PBE+D3(BJ) run on trigonal TiSSe (No. 156), neutral V_{Ti}, 27-atom cell finished: mean outward shift of the defect site's first shell of neighbours = 0.033 Å, largest shift of a host atom = 0.150 Å
r2SCAN run on orthorhombic ScPdZn (No. 63), (100) surface, 8.5 Å film finished: work function = 3.99 eV
PBEsol run on trigonal BaCd2CTe (No. 156), (11-20) surface, 4.4 Å film finished: ionization energy = 3.47 eV
LDA run on tetragonal RuNiAl2 (No. 123), (110) surface, 8.4 Å film finished: work function = 5.08 eV
PBEsol run on rhombohedral CdZnS2 (No. 160), (11-20) surface, 3.9 Å film finished: computed band gap = 2.54 eV
PBE run on monoclinic LaYNb2O8 (No. 5), neutral V_{Nb} (site 2 of 2), 24-atom cell finished: net spin moment of the cell = 5 μB, largest spin moment on one atom = 1.108 μB
SevenNet-0 (machine-learned potential) run on ZB InP finished: volume = 26.4 Å³/atom; vs measured: volume = 25.27 Å³/atom (diffraction)
PBE+D3 run on orthorhombic Al3PAs2 (No. 44), neutral V_{As}, 30-atom cell, from the pure elements (remark: doubtful: it includes the strain energy of another functional's geometry) finished: defect formation energy = 4.23 eV
PBE run on trigonal CdZnNF (No. 156), (11-20) surface, 10.2 Å film finished: work function = 4.50 eV
PET-OMat-S (machine-learned potential) run on SnGeC2Si8 (Cm) finished: volume = 17.7 Å³/atom
PBEsol+D3(BJ) run on BAs, neutral V_{As} in a sheet, 32-atom cell finished: electron affinity = 4.75 eV
PBE run on PdTe2, (10-10)-oriented film, about 11 Å thick (remark: doubtful) finished: density of states within about 0.2 eV of the Fermi level = 0.320 states/eV per atom
PW91 run on orthorhombic Ti2SiGe (No. 47), Ga_{Ge}, under -1.2% of biaxial strain in the (100) plane (on the ordered crystal's own axes), 1 in 8 (remark: doubtful: it includes the strain energy of another functional's geometry) finished: substitution energy = 0.06 eV
PET-MAD-S 1.6 (machine-learned potential) run on rock salt HfC, Ge_{C}, 1 in 16 finished: substitution energy = 2.88 eV
PBE+D3(BJ) run on t-Te, Bi_{Te}, 1 in 27 (remark: doubtful: the k-mesh, or the interpolation on it, may be too coarse) finished: lattice constant a = 4.407 Å, lattice constant c = 5.783 Å, change in volume per atom = -0.313 %
HSE06@PBE run on CdZnO2 (P3m1), (11-20) surface, 3.4 Å film finished: electron affinity = 4.27 eV